Calculated properties

trigonal Ag3CuAl6 [No. 164] was studied in DFT (r2SCAN), where its density of states within about 0.2 eV of the Fermi energy equals 0.236 states/eV per atom.
HfTaIn4 [P4/mmm] (+1% biaxial strain in the (001) plane) was studied in DFT (r2SCAN), where its softest optical mode frequency at q = 0 (negative if unstable) equals 62.88 1/cm.
Within DFT (LDA), HfMnCuRh [F-43m] (on the lattice of HfMnIrRh) is found to have a net magnetic moment μ of 0.95 μB/atom.
Measurements on NbN (P-6m2) find a volume of 10.44 Å³/atom (diffraction). Within mBEEF, WC-type NbN is found to have a volume of 10.7 Å³/atom.
Within r2SCAN+SOC, tetragonal Al4NP2Sb [No. 115] (-1.6% equibiaxial strain in (110)) is found to have a strain energy of 4.931 meV/atom and an average in-plane normal stress (+ tensile, − compressive) of -2.642 GPa.
Hf3ScTi4As4 [I4mm] (on the lattice of Hf3ScTi4P4) was studied in DFT-PBEsol (remark: without LO-TO splitting), where its ω_max(Γ) equals 399 1/cm.
Within optPBE-vdW, Rh3Pd3Zn3InGa2 [Cmm2] is found to have a density of states within about 0.4 eV of the Fermi energy of 0.370 states/eV per atom and a mixing energy relative to RhPdZnGa and RhPdZnIn in the P4mm structure of 16.13 meV/atom.
tetragonal Ti2AuAg3 [No. 99] was studied in PET-OMat-S (machine-learned potential), where its second-order elastic constant C11 equals 128.5 GPa, its second-order elastic constant C12 equals 136.4 GPa, its second-order elastic constant C13 equals 87.58 GPa, its second-order elastic constant C33 equals 203.1 GPa and its second-order elastic constant C44 equals 62.98 GPa.